With vdW-DF2, we obtain for MgZn3O4 (Cm) an atomic volume of 13.0 Å^3/atom. Calculations on TaSnS₄ (P3̄m1) with PBE+D3(BJ) yield an atomic volume of 20.3 Å^3/atom. With DFT-r2SCAN, we obtain for ordered HgSe₀.₂₅Te₀.₇₅ (I4̄2m) an atomic volume of 34.0 Å^3/atom. Calculations on ScGaO₃ (R32) with SevenNet-l3i5 (machine-learned potential) yield an atomic volume of 11.0 Å^3/atom. With DFT-PBE, we obtain for Ga5AlAs6 (R3) an atomic volume of 23.7 Å^3/atom. Calculations on Si₃C (R3m) (-1.5% [11̄00] uniaxial strain) with GFN1-xTB (tight binding) yield an atomic volume of 16.1 Å^3/atom. With MACE-MPA-0 (machine-learned potential), we obtain for HfTiN (Cmmm) (+1.2% [010] uniaxial strain) an atomic volume of 14.0 Å^3/atom. Calculations on Li₄AgF₅ (C2/m) (ε_biax = -0.75% in the (001) plane) with DFT-PBEsol yield an atomic volume of 9.7 Å^3/atom. Calculations on Co₃SeSn₂S (R3m) with DFT-PBEsol yield an atomic volume of 15.5 Å^3/atom. Calculations on NdZnSbO (P4/nmm) (ε_biax = -1.5% in the (001) plane) with MACE-MPA-0 (machine-learned potential) yield an atomic volume of 20.8 Å^3/atom. Calculations on tantalum pentoxide (Ta₂O₅) (Pmmn) (ε_biax = -1% in the (100) plane) with DFT-PBE (remark: doubtful: the cell's symmetry or starting geometry may have kept it from a lower structure) yield an atomic volume of 14.0 Å^3/atom. Measurements on unstrained Ta2O5 (Pmmm) find a volume of 12.73 Å³/atom (diffraction). With GFN1-xTB (tight binding), we obtain for hexagonal boron nitride (+1.2% [112̄0] uniaxial strain) an atomic volume of 9.3 Å^3/atom. In experiments on unstrained BN (P63/mmc), the volume is 9.04 Å³/atom (diffraction). With DFT-PBE, we obtain for Sr₃Ni₂O₅ (Immm) an atomic volume of 13.9 Å^3/atom. With DFT-PBE, we obtain for CoCuSi₄ (R3̄m) (ε_biax = +3% in the (0001) plane) an atomic volume of 14.5 Å^3/atom. Calculations on H2Mg2SiO5 (Imm2) (-1% biaxial strain in the (001) plane) with DFT-r2SCAN yield an atomic volume of 11.4 Å^3/atom. Calculations on Zr₃MoN₄ (Cmmm) (under 6 GPa pressure) with MACE-MPA-0 (machine-learned potential) yield an atomic volume of 11.5 Å^3/atom.